## cubic Cs2ScInF6 (space group Fm-3m, no. 225)
hybrid DFT (HSE06) results
theoretical direct band gap: 5.30 eV

## hexagonal YZrNi2Si2 (space group P-6m2, no. 187)
DFT (r2SCAN) results
K_0: 135 GPa

## orthorhombic Ba6AuScAl2Ta2O18 (space group Immm, no. 71)
DFT (r2SCAN) results
mean atomic volume: 13.1 Å³ per atom

## orthorhombic Co2Ni (space group Pnma, no. 62)
DFT-PBEsol results
maximum on-site magnetic moment: 1.68 μB
magnetisation μ_0M: 1.46 T
absolute value of the spin polarization at E_F: 62 %
energy advantage of parallel spin alignment over the best alternative arrangement: 110 meV per magnetic atom

## rhombohedral La16Ti11ReO48 (space group R-3, no. 148)
r²SCAN+U results
mean atomic volume: 12.4 Å³ per atom

## triclinic SnWO5 (space group P1, no. 1)
r²SCAN+rVV10 results
ΔE_f: -2.13 eV per atom

## CaMgO2 (space group Cmc21)
DFT (r2SCAN) results
mean atomic volume: 12.7 Å³ per atom

## orthorhombic YNbPd2Se5 (space group Pmm2, no. 25)
r²SCAN+rVV10 results
mean atomic volume: 22.3 Å³ per atom

## monoclinic Fe18Al20Ge (space group P2/m, no. 10)
DFT (r2SCAN) results
theoretical energy band gap: 0.00 eV

## triclinic AlNbO3 (space group P-1, no. 2)
DFT (r2SCAN) results
mean atomic volume: 10.8 Å³ per atom

## monoclinic Ca2RuO5 (space group P21/c, no. 14)
DFT (r2SCAN) results
mass density: 3.78 g/cm^3
energy relative to competing phases: 2 meV atom⁻¹
crystal binding energy relative to isolated atoms: 5.30 eV per atom

## In2Sb2S (space group R-3m), (11-23) surface
r²SCAN+rVV10 results
surface energy per unit area: 0.24 J m⁻²

## RhSe2 (space group Pnnm)
r²SCAN+rVV10 results
mean atomic volume: 19.1 Å³ per atom
measured: RhSe2 (Pa-3): volume = 17.84 Å³/atom (diffraction)

## monoclinic Ca3MoO5 (space group C2/m, no. 12)
hybrid DFT (HSE06) results
ΔE_f: -2.65 eV per atom

## orthorhombic Rb2SnO2S (space group Cmcm, no. 63)
r²SCAN+rVV10 results
total magnetic moment per atom: 0.00 Bohr magnetons per atom

## orthorhombic BaZrSeS2 (space group Pnma, no. 62)
r²SCAN+rVV10 results
K_0: 58 GPa

## cubic GeV2O4 (space group Fd-3m, no. 227), start: HSE06
G0W0@HSE06 results
bandgap from single-shot GW on top of HSE06: 2.43 eV
minimum spin-conserving direct band gap (HSE06+G0W0): 2.43 eV
exchange splitting of the conduction band minimum from G0W0 on top of HSE06: 0.00 eV
valence band edge spin splitting (HSE06+G0W0): 0.00 eV

## Mg3Cd2O5 (space group P2/m)
DFT (r2SCAN) results
theoretical energy band gap: 0.00 eV

## ZrCo4Cd (space group F-43m), double counting: fixed, bands: pbesol, kelvin: 600
PBEsol+DMFT at 600 K with a fixed double counting results
DMFT magnetic-ion character of the band-edge states (lesser of the two edge values, 0 if there is no gap or a broad band defines it): 0.00 %

## NiPd2F6 (space group P21)
r²SCAN+U results
total magnetic moment per atom: 0.00 Bohr magnetons per atom

## rhombohedral SrCa(CO3)2 (space group R-3, no. 148)
derived from diffusion Monte Carlo on cohesion (with LDA's fixed nodes) and from the RPA on formation and cohesion (on r²SCAN's orbitals) results
RPA underestimate of E_coh: 0.34 eV per atom

## BaMnCuAsTe (space group P4/nmm)
r²SCAN+rVV10 results
maximum on-site magnetic moment: 3.94 μB
magnetisation μ_0M: 0.00 T
energy advantage of parallel spin alignment over the best alternative arrangement: -431 meV per magnetic atom

## triclinic CaSiO2 (space group P-1, no. 2)
DFT (r2SCAN) results
total magnetic moment per atom: 0.00 Bohr magnetons per atom

## rhombohedral Mg3MoO6 (space group R3, no. 146)
AFQMC on cohesion (with the RPA's size correction) results
AFQMC cohesive energy: 5.36 eV per atom
proportion of the cohesion energy arising from correlation effects: 43 %